PET-OMat-S (machine-learned potential) run on tetragonal LaAgGe₂Al (space group No. 119) finished: volume = 21.1 Å³ per atom
PET-OMat-S (machine-learned potential) run on rhombohedral ZnRhF₆ (space group No. 148) finished: volume = 13.1 Å³ per atom
SevenNet-0 (machine-learned potential) run on orthorhombic TaSi₃C₄ (space group No. 38), 6 GPa finished: volume = 11.0 Å³ per atom
HISS run on tetragonal Ta₄CrW₃N₄ (space group No. 107), (001) biaxial strain, ε = +1.5% finished: volume = 12.1 Å³ per atom
DFT (r2SCAN) run on cubic ReNiSn (space group No. 215) finished: volume = 16.8 Å³ per atom
HSE06+D3(BJ) run on C4N5S3 (space group P-1), at 4 GPa finished: volume = 11.6 Å³ per atom [observed: C4N5S3 (P-1) at ambient pressure: volume = 14.26 Å³/atom (293 K, diffraction)]
DFT (r2SCAN) run on HgSnBi2 (space group Fm-3m), at 1.5 GPa finished: volume = 28.0 Å³ per atom
DFT (r2SCAN) run on orthorhombic Ba₄NiBiO₈ (space group No. 65), +4.5% [001] uniaxial strain finished: volume = 16.4 Å³ per atom
DFT (PBEsol) run on pyrite-type PtN₂, (111) biaxial strain, ε = -0.5% finished: volume = 9.2 Å³ per atom
hybrid DFT (HSE06) run on CuBSSe (space group Cc), at 16 GPa finished: volume = 13.8 Å³ per atom
DFT (PBEsol) run on orthorhombic ordered Ta₀.₅Nb₀.₅Al₃ (space group No. 38) finished: volume = 15.6 Å³ per atom
DFT (r2SCAN) run on HgMn6Se7 (space group I-4m2) finished: volume = 26.4 Å³ per atom